formula  symmetry  system  observed  functional  remark  result
Al2BAs3  P3m1  -  -  r²SCAN  -  lowest optical-branch frequency at the BZ center (negative for an imaginary mode) 70.28 1/cm; direction-averaged lattice contribution to the thermal conductivity at 300 K 35.53 W/m-K; κph(300 K) perpendicular to the c axis 37.00 W/m-K; c-axis component of the lattice thermal conductivity tensor at 300 K 32.59 W/m-K; lattice thermal conductivity (κxx + κyy + κzz)/3 at 300 K with one isotope per element 35.72 W/m-K
Mg2Bi2S4IBr  Cm  -  -  r2SCAN+D3(BJ)-ATM  -  me* 0.42 m_0
cadmium selenide  R3m  uniaxially strained by -1% along [1-100]  -  Stillinger-Weber (force field)  -  strain energy Es 0.718 meV/atom; axial stress under uniaxial loading (tensile positive) -0.826 GPa
MoCuAl2  P4/mmm  -  -  optB88-vdW  -  formation energy per atom -0.2 eV/atom
GeAl2ZrO6  P-3m1  -  -  MN15-L  -  theoretical bandgap 0.0 eV
orthorhombic lanthanum gallate  Pnma  -  band gap = 4.4 eV  HSE  -  theoretical bandgap 5.5 eV
In2GaAlP4  I-4  -  -  GFN1-xTB (tight binding)  -  V/N 24 Å3/atom
NaInS2  P-3m1  -  -  r²SCAN  -  a-axis length 3.798 Å; lattice parameter c 6.773 Å; theoretical density 3.962 g/cm³; average distance from each atom to its closest neighbor 2.711 Å; avg. distance from S to its 6 NNs 2.776 Å
HfTiAsP  P63mc  -  -  HSE  -  theoretical bandgap 0.0 eV
CdHg6S7  R3m  -  -  Stillinger-Weber (force field)  -  elastic stiffness constant C44 23.61 GPa; Hill-averaged Poisson ratio 0.328; longitudinal wave velocity of the polycrystalline aggregate 3.752 km s⁻¹; transverse acoustic velocity vT in polycrystalline form 1.901 km s⁻¹; elastic Debye temperature θD 216.7 K
Mg2Sr  Fd-3m  -  -  PBEsol+SOC  doubtful  DOS near EF (about ±0.2 eV) 0.803 states/eV per atom
Y2Ga2AlN5  R-3m  -  -  MGGAC  -  theoretical minimum direct energy gap 2.211 eV
Au4SiP  R-3m  -  -  optB88-vdW  -  DOS near EF (about ±0.2 eV) 0.407 states/eV per atom
copper(I) sulfide  P43212  -  volume = 15.02 Å³/atom (diffraction)  PBEsol+U  -  V/N 14 Å3/atom
Tl2BiOF5  I4mm  -  -  GGA-PBEsol  without LO-TO splitting  highest optical phonon frequency at Γ 652 1/cm
RbBrCl2  R-3m  -  -  GGA-PBEsol  -  elastic stiffness constant C13 5.27 GPa; elastic stiffness constant C33 32.15 GPa; elastic stiffness constant C44 5.86 GPa; Hill-averaged Poisson ratio 0.301; longitudinal wave velocity of the polycrystalline aggregate 2.519 km s⁻¹; transverse acoustic velocity vT in polycrystalline form 1.343 km s⁻¹
Ca4PbTe5  I4/mmm  P = 2 GPa  -  r²SCAN  -  theoretical bandgap 1.6 eV
Sc5Y3N8  R-3m  -  -  HSE  -  theoretical minimum direct energy gap 1.736 eV; directionally averaged hole effective mass (harmonic mean) 0.374 m_0
4H-silver  -  -  -  HSE  without LO-TO splitting  highest optical phonon frequency at Γ 151 1/cm
TiMo2GaC2  P63/mmc  -  -  PET-OMAD-S (machine-learned potential)  -  Hill-averaged shear modulus GH 117.5 GPa; isotropic Young's modulus in the Voigt–Reuss–Hill (VRH) scheme 297.6 GPa; elastic stiffness constant C11 356.0 GPa; elastic stiffness constant C12 129.5 GPa; elastic stiffness constant C13 153.4 GPa; elastic stiffness constant C33 323.8 GPa
CuAlGaO4  Imma  -  -  PBEsol+D3  doubtful: it includes the strain energy of another functional's geometry  formation energy per atom -1.9 eV/atom
AgCdBi  C2/m  -  -  GGA-PBEsol  without LO-TO splitting  highest optical phonon frequency at Γ 141 1/cm
WHf3Se8  P-6m2  -  -  r2SCAN+rVV10  -  theoretical density 7.787 g/cm³; average distance from each atom to its closest neighbor 2.645 Å; a-axis length 3.567 Å; lattice parameter c 26.15 Å; average distance from the Se site to its 3 nearest neighbors 2.645 Å
RuGeSi  P-62m  -  -  r²SCAN  -  DOS near EF (about ±0.2 eV) 0.681 states/eV per atom
beta-Al2TiO5  Cmcm  -1% uniaxial strain along [001]  -  r²SCAN  -  longest Ti–X distance (X = first-shell neighbor) 2.125 Å; avg. transverse strain εT 0.252 %
SrCu2SiS3Se  P1  +1.6% biaxial strain in the (001) plane, other dimensions held  -  PET-OMat-S (machine-learned potential)  -  strain energy Es 4.513 meV/atom; average in-plane normal stress (+ tensile, − compressive) 1.974 GPa
scandium vanadate  P2/c  P = 6 GPa  ScVO4 (I41/amd) at ambient pressure: volume = 11.72 Å³/atom (diffraction)  GGA-PBEsol  -  V/N 10 Å3/atom
La2Si2Te  R-3m  with the lattice vectors of La2Ge2Te  -  HSE  -  DOS near EF (about ±0.2 eV) 0.290 states/eV per atom
VSeTe  C2/m  -  -  PET-OMat-S (machine-learned potential)  doubtful: it relaxed to a cell whose proportions differ from the given one's by over 8%  Hill-averaged shear modulus GH 8.03 GPa; isotropic Young's modulus in the Voigt–Reuss–Hill (VRH) scheme 19.11 GPa; Hill-averaged Poisson ratio 0.190; longitudinal wave velocity of the polycrystalline aggregate 1.982 km s⁻¹; transverse acoustic velocity vT in polycrystalline form 1.226 km s⁻¹; elastic Debye temperature θD 134.7 K
CdHg3SSeTe2  Cm  -  -  PET-OMAD-S (machine-learned potential)  -  maximum zone-centre phonon frequency ω_max of the modelled cell 241.7 1/cm; ΔE_mix vs. P-42m Cd4SSeTe2 and P-42m Hg4SSeTe2 2.701 meV/atom
Pb6SSe3Te2  C2/m  -  -  GGA-PBEsol  -  Hill-averaged shear modulus GH 28.68 GPa; isotropic Young's modulus in the Voigt–Reuss–Hill (VRH) scheme 72.40 GPa; Hill-averaged Poisson ratio 0.262; longitudinal wave velocity of the polycrystalline aggregate 3.283 km s⁻¹; transverse acoustic velocity vT in polycrystalline form 1.863 km s⁻¹
TiW3CN3  Pmm2  -  -  r2SCAN+SOC  -  formation energy per atom -0.7 eV/atom